formula & symmetry & case & method & volume [Å³/atom] & experiment \\
\hline
wurtzite BP & P63mc & - & PBEsol & 12 & BP (F-43m): volume = 11.68 Å³/atom (diffraction) \\
Sc2AsP & P4/mmm & - & LDA & 18 & - \\
dolomite (CaMgC2O6) & - & at p = 3 GPa & PET-MAD-S 1.6 (machine-learned potential) & 10 & CaMgC2O6 (R-3) at ambient pressure: volume = 10.67 Å³/atom (297 K, diffraction) \\
rock-salt LiCl & Fm-3m & at 6 GPa & PBE & 15 & LiCl (Fm-3m) at ambient pressure: volume = 17.00 Å³/atom (diffraction) \\
zinc-blende ZnSe & - & - & PET-MAD-S 1.6 (machine-learned potential) & 23 & volume = 22.55 Å³/atom (diffraction) \\
cubic BaSr3O4 & Pm-3m & - & LDA & 17 & - \\
tetragonal GaAlP2 & P-4m2 & - & PET-OMAD-S (machine-learned potential) & 20 & - \\
Sn4Te3Se & Pm-3m & - & PBE & 32 & - \\
L12 Zr3Al & - & at p = 2 GPa & LDA & 19 & Zr3Al (Pm-3m) at ambient pressure: volume = 21.18 Å³/atom (diffraction) \\
cubic YP & Fm-3m & - & SCAN & 23 & volume = 22.57 Å³/atom (diffraction) \\
tetragonal CdAs2 & I4122 & -0.8% equibiaxial strain in (001) & RPBE & 27 & - \\
trigonal RuIr & P-3m1 & - & MACE-MPA-0 (machine-learned potential) & 14 & - \\